Q: What does MACE-MPA-0 (machine-learned potential) give for MoN2Nb [P-6m2]?
A: The softest optical mode frequency at q = 0 (negative if unstable) is 175.2 1/cm.

Task: estimate the BLYP+D3 result for spinel zinc indate [Fd-3m].
Answer: calculated band gap 1.21 eV

Task: estimate the DFT-PBE result for ordered SnS0.5Se0.5 [P4/mmm].
Answer: total energy with respect to the Pmm2 structure 4.07 meV per atom

Task: estimate the DFT-PBEsol result for an isolated sheet of CdSc2Se4.
Answer: ionization potential 5.44 eV

Q: What does DFT-PBE give for cubic SRO [Pm-3m] (at 12 GPa) (remark: not the ground state)?
A: The magnetization M is 0.34 μ_B/atom.
In the lab, SrRuO3 (perovskite) at ambient pressure shows a saturation moment per atom of 0.32 μB (approximate, ground state).

Task: estimate the DFT-PBEsol result for zincblende Si0.5Ge0.5.
Answer: GH 57.50 GPa, VRH-averaged elastic modulus E 139.5 GPa, C11 138.3 GPa, C12 52.47 GPa and C44 69.92 GPa

Task: estimate the vdW-DF result for Hf3Se6Sn2Te4 [P3m1].
Answer: density of states within about 0.4 eV of the Fermi energy 0.281 states/eV per atom

Task: estimate the DFT-PBE result for tetragonal calcium chloride.
Answer: volume per atom 29.2 Å3/atom
When CaCl2 (Pnnm) is measured, the volume is 28.09 Å³/atom (diffraction).

Q: What does DFT-PBE give for HfO8Si3 [C2] (remark: doubtful)?
A: The direction-averaged hole mass mh (harmonic mean) is 2.250 m_e.

Q: What does DFT-PBE give for face-centered cubic iridium?
A: The density of states within about 0.2 eV of the Fermi energy is 0.948 states/eV per atom, the Fermi-surface average of vF is 7.665 10⁵ m/s, the free-carrier plasma energy averaged over all directions is 10.46 eV and the orientationally averaged ρλ figure of merit is 3.728 10⁻¹⁶ Ω m².
Measurements on Ir (Fm-3m) find a product of resistivity and mean free path of 3.8 10⁻¹⁶ Ω m² (film, 295 K, by Fuchs' model, Fuchs-Sondheimer fit of resistivity against thickness).

Q: What does DFT-PBE give for BaLi2Se2 [I4/mmm]?
A: The softest optical mode frequency at q = 0 (negative if unstable) is 61.13 1/cm.

Q: What does DFT-r2SCAN give for CoCuF5 [Pnma]?
A: The largest single-site spin moment (m_max) is 3.160 μB.

Task: estimate the PBE+U result for Co2InAsO6 [R3].
Answer: volume per atom 10.9 Å3/atom

Task: estimate the DFT-PBE result for CaMnO2 [R-3m] (on the lattice of EuMnO2).
Answer: largest single-site spin moment (m_max) 4.472 μB

Task: estimate the DFT-HSE06 result for GeHfIn4O14Si2 [Cm].
Answer: calculated direct band gap 4.295 eV

Q: What does MACE-MPA-0 (machine-learned potential) give for ordered W0.5Mo0.5N [C2/m] (+1% uniaxial strain along [010])?
A: The strain energy is 1.638 meV per atom and the σ (uniaxial, tension positive) is 5.228 GPa.

Q: What does AM05 give for rock-salt NaBr [Fm-3m]?
A: The static dielectric constant ε0 is 7.1.
As measured, it has a static permittivity of 6.44 (298 K, at 1.6 kHz).

Task: estimate the optB86b-vdW result for fcc indium.
Answer: volume per atom 26.6 Å3/atom
In experiments on In (I4/mmm), the volume is 26.14 Å³/atom (diffraction).

Q: What does DFT-r2SCAN give for IrMo [P-3m1]?
A: The density of states within about 0.2 eV of the Fermi energy is 0.865 states/eV per atom.

Q: What does DFT-PBEsol give for BST50 [R3m] (+2% biaxial strain in the (0001) plane)?
A: The strain energy is 9.711 meV per atom and the average of the two in-plane principal stresses (tension taken as positive) is 6.352 GPa.

Task: estimate the revPBE+D3 result for Ga2SeTe2 [R-3m].
Answer: density of states within about 0.2 eV of the Fermi energy 0.373 states/eV per atom

Task: estimate the PET-MAD-S 1.6 (machine-learned potential) result for Ti5SiN8 [R-3m].
Answer: GH 105.3 GPa, VRH-averaged elastic modulus E 274.8 GPa, C11 417.9 GPa, C12 163.8 GPa, C13 140.3 GPa and C33 392.9 GPa

Q: What does PET-MAD-S 1.6 (machine-learned potential) give for Cs6S6SnZn [Cm]?
A: The ΔEf is -1.27 eV atom⁻¹.

Q: What does DFT-PBEsol give for willemite-II Si3N4 [I-43d] (+2% biaxial strain in the (001) plane)?
A: The strain energy is 8.588 meV per atom and the average of the two in-plane principal stresses (tension taken as positive) is 7.215 GPa.